Calculated properties

compound  space group  system  experiment  functional  remark  highest optical phonon frequency at Γ [cm^-1]
NiO4W  P2/c  -  highest zone-centre phonon = 890 cm⁻¹ (wolframite, monoclinic P2/c, powder, Raman spectroscopy)  DFT (PBEsol)  not the ground state; without LO-TO splitting  829
AsGa  -  +3% strain along [110], no Poisson relaxation  unstrained AsGa (F-43m): highest zone-centre phonon = 268.2 cm⁻¹ (far-infrared ellipsometry)  DFT (PBE)  without LO-TO splitting  250